{"formula": "Mg2Ca2AsSe2Cl", "sg": "Imm2", "xc": "PBEsol", "⟨ε∞⟩": 6.641, "zero-frequency electronic refractive index (directional average)": 2.577}
{"formula": "InAlLa2O6", "sg": "R-3", "xc": "r2SCAN+D4", "⟨ε∞⟩": 4.420, "zero-frequency electronic refractive index (directional average)": 2.102, "ne − no": -0.075}
{"formula": "RbCsIBr", "sg": "Imm2", "xc": "r2SCAN", "⟨ε∞⟩": 2.554, "zero-frequency electronic refractive index (directional average)": 1.598}
{"formula": "ScAg2NaCl6", "sg": "R-3", "xc": "AM05", "⟨ε∞⟩": 3.738, "zero-frequency electronic refractive index (directional average)": 1.933, "ne − no": 0.017}
{"formula": "Ag2RbKO4", "sg": "Amm2", "case": "pressurized to 5 GPa", "xc": "PBEsol", "⟨ε∞⟩": 4.691, "zero-frequency electronic refractive index (directional average)": 2.166}
{"formula": "Ge3S2BrCl", "sg": "Cm", "xc": "PBEsol", "remark": "doubtful", "⟨ε∞⟩": 11.76, "zero-frequency electronic refractive index (directional average)": 3.429}
{"formula": "CoVGe", "sg": "F-43m", "xc": "HLE16", "remark": "doubtful", "⟨ε∞⟩": 37.12, "zero-frequency electronic refractive index (directional average)": 6.092}
{"formula": "CdHgS2", "sg": "C2", "case": "+2.4% biaxial strain in the (010) plane", "xc": "r2SCAN+D3(BJ)-ATM", "remark": "doubtful", "⟨ε∞⟩": 7.488, "zero-frequency electronic refractive index (directional average)": 2.736}
{"formula": "InYMgSiO6", "sg": "R3", "xc": "LDA", "⟨ε∞⟩": 4.345, "zero-frequency electronic refractive index (directional average)": 2.084, "ne − no": -0.055}
{"formula": "Na3AgAu2C6", "sg": "C2/m", "xc": "r2SCAN", "⟨ε∞⟩": 4.419, "zero-frequency electronic refractive index (directional average)": 2.102}
{"formula": "BiCaBaAsO6", "sg": "R3", "case": "in the unit cell of BaCaBiSbO6", "xc": "SOGGA11", "⟨ε∞⟩": 5.520, "zero-frequency electronic refractive index (directional average)": 2.349, "ne − no": -0.112}
{"formula": "orthorhombic LaInO3", "sg": "Pnma", "case": "-2.25% uniaxial strain along [100], other dimensions held", "xc": "r2SCAN+D4", "⟨ε∞⟩": 4.455, "zero-frequency electronic refractive index (directional average)": 2.111}
{"formula": "NbScSrBaO6", "sg": "Cm", "case": "biaxially strained by +1% in the (001) plane, cell otherwise fixed", "xc": "r2SCAN", "⟨ε∞⟩": 4.630, "zero-frequency electronic refractive index (directional average)": 2.152}
{"formula": "Zn5S3SeTe", "sg": "Imm2", "xc": "PBEsol", "remark": "doubtful", "⟨ε∞⟩": 7.055, "zero-frequency electronic refractive index (directional average)": 2.656}
{"formula": "GaInNa2Se4", "sg": "I-4", "xc": "r2SCAN", "⟨ε∞⟩": 4.899, "zero-frequency electronic refractive index (directional average)": 2.213, "ne − no": 0.027}
{"formula": "thorium nitride chloride", "sg": "R-3m", "xc": "r2SCAN", "⟨ε∞⟩": 4.446, "zero-frequency electronic refractive index (directional average)": 2.108, "ne − no": -0.356}
{"formula": "MgZn2SeTe2", "sg": "Imm2", "xc": "PBEsol", "remark": "doubtful", "⟨ε∞⟩": 7.427, "zero-frequency electronic refractive index (directional average)": 2.725}
{"formula": "Si7Ge5P16", "sg": "P1", "xc": "r2SCAN", "remark": "doubtful", "⟨ε∞⟩": 12.75, "zero-frequency electronic refractive index (directional average)": 3.570}
{"formula": "SrGe4Se2S3", "sg": "Immm", "xc": "PBEsol", "remark": "doubtful", "⟨ε∞⟩": 24.83, "zero-frequency electronic refractive index (directional average)": 4.983}
{"formula": "TiLi2MgSe4", "sg": "I-4", "xc": "r2SCAN+D3(BJ)-ATM", "⟨ε∞⟩": 4.929, "zero-frequency electronic refractive index (directional average)": 2.220, "ne − no": 0.041}
{"formula": "perovskite potassium tantalate", "case": "initial symmetry P4mm", "experiment": "electronic permittivity = 4.3 (single crystal, infrared reflectivity), refractive index = 2.24 (cubic perovskite, at 633 nm, 298 K)", "xc": "PBEsol", "⟨ε∞⟩": 5.452, "zero-frequency electronic refractive index (directional average)": 2.335, "ne − no": 0.000}
{"formula": "Zn2Cd2S3Te", "sg": "Amm2", "case": "pressurized to 4 GPa", "xc": "r2SCAN", "remark": "doubtful", "⟨ε∞⟩": 6.185, "zero-frequency electronic refractive index (directional average)": 2.487}
{"formula": "ThCdK2TeS3", "sg": "Pm", "xc": "PBEsol", "⟨ε∞⟩": 5.701, "zero-frequency electronic refractive index (directional average)": 2.388}
{"formula": "PbSrBa2Se4", "sg": "P2/m", "case": "biaxially strained by +2.25% in the (001) plane, cell otherwise fixed", "xc": "r2SCAN", "⟨ε∞⟩": 5.893, "zero-frequency electronic refractive index (directional average)": 2.428}
{"formula": "ZnS", "sg": "P3m1", "case": "+0.8% biaxial strain in the (0001) plane", "experiment": "unstrained ZnS (phase not stated): electronic permittivity = 5.07 (square of refractive index, labelled sodium D line), refractive index = 2.356 (298 K); unstrained ZnS (wurtzite, P63mc): size of the birefringence = 0.004 (single crystal, at 1400 nm)", "xc": "r2SCAN+D3(BJ)", "⟨ε∞⟩": 5.404, "zero-frequency electronic refractive index (directional average)": 2.325, "ne − no": -0.001}
{"formula": "Na3Fr2Br4Cl", "sg": "C2/m", "xc": "PBEsol", "⟨ε∞⟩": 2.845, "zero-frequency electronic refractive index (directional average)": 1.687}
{"formula": "InAlMgSe4", "sg": "Imma", "xc": "r2SCAN+D3(BJ)", "⟨ε∞⟩": 6.541, "zero-frequency electronic refractive index (directional average)": 2.558}
{"formula": "InCsTe", "sg": "P3m1", "xc": "r2SCAN", "⟨ε∞⟩": 6.398, "zero-frequency electronic refractive index (directional average)": 2.530}
{"formula": "BaSr3Sn2S8", "sg": "C2", "xc": "PBEsol", "⟨ε∞⟩": 5.361, "zero-frequency electronic refractive index (directional average)": 2.315}
{"formula": "CaP2N4", "sg": "Cc", "xc": "PBEsol", "⟨ε∞⟩": 4.538, "zero-frequency electronic refractive index (directional average)": 2.130}
{"formula": "K2CsBr3", "sg": "Immm", "xc": "LDA", "⟨ε∞⟩": 2.629, "zero-frequency electronic refractive index (directional average)": 1.621}
{"formula": "2H-barium nickelate", "case": "(0001)-plane biaxial strain: +3%", "xc": "LDA", "remark": "doubtful", "⟨ε∞⟩": 5.979, "zero-frequency electronic refractive index (directional average)": 2.445}